Simulation summary

crystal & symmetry & case & theory & remark & result & measured \\
\hline
ScAu$_2$CrO$_4$ & P$\bar{3}$m1, #164 & - & GGA-PBE & - & mean electron mass 0.85 electron masses & - \\
Ge & I4/mmm, #139 & - & GFN1-xTB (tight binding) & - & lowest optical phonon at the zone centre (negative if imaginary) 59.18 cm⁻¹ & - \\
CdMnTe$_2$ & P3m1, #156 & - & GGA-PBEsol & not the ground state & lowest optical phonon at the zone centre (negative if imaginary) 30.91 cm⁻¹ & - \\
SnZrMoSe$_6$ & P3m1, #156 & - & GGA-PBEsol & - & density of states within about 0.2 eV of the Fermi level 0.267 states/eV per atom & - \\
B$_3$N$_2$P & Imm2, #44 & -1.6% uniaxial strain along [100] & r²SCAN & - & theoretical band gap 0.79 eV & - \\
Zr$_2$TiMoS$_8$ & P2/m, #10 & on the lattice of Zr2TiMoSe8 & rev-vdW-DF2 & - & density of states within about 0.4 eV of the Fermi level 0.413 states/eV per atom; spin polarisation near the Fermi level 20.21 %; largest spin moment on one atom 0.783 μB & - \\
Te-I & - & -2% biaxial strain in the (0001) plane & PBE+D3+SOC & - & theoretical band gap 0.00 eV & unstrained Te (P3121): band gap = 0.33 eV (298 K) \\
ScIn2GaN4 & Cm & at 5 GPa & HSE & - & theoretical band gap 2.25 eV & - \\
Ge$_2$SbGaTe$_5$ & P3m1, #156 & -1% biaxial strain in the (0001) plane & PBE+rVV10L & - & volume 28.1 Å³ per atom & - \\
As2AlB3N6 & P3m1 & at 2 GPa & GFN1-xTB (tight binding) & - & volume 10.1 Å³ per atom & - \\
KNbS3 & R3m & - & PBE0 & - & theoretical smallest direct gap 2.824 eV & - \\
In5GaSe6 & - & sheet, +1% biaxial strain in its plane & BLYP & doubtful & electron affinity 4.06 eV & - \\
MnZn & Pm-3m & +1% biaxial strain in the (110) plane & r²SCAN & doubtful & energy relative to the unstrained cell 1.982 meV/atom; mean in-plane stress, positive in tension 2.134 GPa & - \\
27R-SiC & R3m & +3.6% uniaxial strain along [1-100] & GGA-PBEsol & - & volume 10.6 Å³ per atom & unstrained SiC (27-layer polytype, R3m): volume = 10.34 Å³/atom (diffraction) \\
LiPO$_3$ & R3m, #160 & - & PBE+D2 & doubtful: it includes the strain energy of another functional's geometry & energy of formation -1.98 eV per atom & LiPO3 (monoclinic, P2/c): formation enthalpy = -1254.8 kJ/mol (298 K) \\
CdZnS$_2$ & P3m1, #156 & -3.6% uniaxial strain along [0001] & GLLB-SC & - & theoretical smallest direct gap 2.881 eV & - \\
In$_3$AlO$_6$ & R3, #146 & -1.2% biaxial strain in the (10-10) plane & PBE0@PBE & - & theoretical smallest direct gap 3.942 eV & - \\
GaAlNP & P3m1 & - & PET-OMat-S (machine-learned potential) & - & bulk modulus 98 GPa & - \\
Ge$_4$S$_2$SeTe & I$\bar{4}$m2, #119 & - & LDA & - & lowest optical phonon at the zone centre (negative if imaginary) -122.5 cm⁻¹ & - \\
AlTaO$_4$ & P$\bar{4}$m2, #115 & on the lattice of ScTaO4 & HSE & - & theoretical band gap 4.01 eV & - \\
NiGe & Pm$\bar{3}$m, #221 & - & LDA & - & energy of formation -0.12 eV per atom & - \\
In$_3$Al$_2$GaO$_6$ & - & sheet & GGA-PBEsol & - & mean electron mass 1.47 electron masses & - \\
CsCaMnF$_6$ & Imma, #74 & - & PBE+U & - & energy of formation -3.38 eV per atom & - \\
LaEuO$_3$ & P3m1, #156 & - & GGA-PBEsol & - & elastic constant C44 66.80 GPa; largest spin moment on one atom 6.036 μB; Poisson's ratio (Hill average) 0.340; longitudinal speed of sound in a polycrystal 4.945 km/s; transverse speed of sound in a polycrystal 2.435 km/s; elastic Debye temperature 329.8 K & - \\